- In2Ti4N5 in P-3m1: DFT (r2SCAN) calculated electronic band gap 0.00 eV
- SrCuMgGaS4 in P31: hybrid DFT (HSE06) calculated electronic band gap 3.13 eV
- Cd4O(PO4)2 in P21/c: hybrid DFT (HSE06) calculated electronic band gap 3.23 eV
- marcasite-type RuP2 in Pnnm: hybrid DFT (HSE06) calculated electronic band gap 1.06 eV [observed: band gap = 0.8 eV (298 K, handbook value)]
- KY2CuTeSe3 in Cmcm: r²SCAN+rVV10 calculated electronic band gap 1.20 eV
- EuB2O4 in Pccn: DFT (r2SCAN) calculated electronic band gap 1.13 eV
- SrLaMgSbO6 in Pc: hybrid DFT (HSE06) calculated electronic band gap 5.45 eV
- Ti5Re3Cd2 in P4mm: r²SCAN+rVV10 calculated electronic band gap 0.00 eV
- CaTi4Sn3O12 in I4mm: hybrid DFT (HSE06) calculated electronic band gap 2.14 eV
- InAlO3 in R3c: hybrid DFT (HSE06) calculated electronic band gap 4.22 eV
- LiBa2InTe3 in Cmce: DFT (r2SCAN) calculated electronic band gap 0.66 eV
- Ba3W2O9 in R-3c: hybrid DFT (HSE06) calculated electronic band gap 5.03 eV
- InAlN2 in Pmc21: hybrid DFT (HSE06) calculated electronic band gap 2.51 eV [observed: Al0.5In0.5N (alloy, wurtzite, P63mc): optical gap = 2.56 eV (film, sputtered on sapphire, degenerate n-type 10^20-10^21 cm-3, Burstein-Moss shifted)]
- MgTiN2 in Pmc21: hybrid DFT (HSE06) calculated electronic band gap 1.67 eV
- Nb2SiS4F3 in Cm: vdW-DF3-opt2 calculated electronic band gap 0.00 eV
- LiNiAlI6 in R3: hybrid DFT (HSE06) calculated electronic band gap 2.77 eV